Formula	Symmetry	Theory	Calculated bandgap energy [eV]	experiment
pyr-iron(III) fluoride	-	hybrid DFT (HSE06)	4.9	-
monoclinic KCeSiS4	P2_1	hybrid DFT (HSE06)	3.5	band gap 2.68 eV (powder, diffuse reflectance)
orthorhombic Sr2ZnNpS5	Cmc2_1	hybrid DFT (HSE06)	2.4	-
orthorhombic Ba3Ti2O7	Fmm2	GW (G₀W₀@r2SCAN)	4.2	-
K2SnO2	P212121	DFT (r2SCAN)	2.7	-
AgSb2TeS3	R-3m	hybrid DFT (HSE06)	0.0	-
NaCl-type americium monosulfide	-	hybrid DFT (HSE06)	0.0	-
AgInCr4Te8	F-43m	hybrid DFT (HSE06)	0.0	-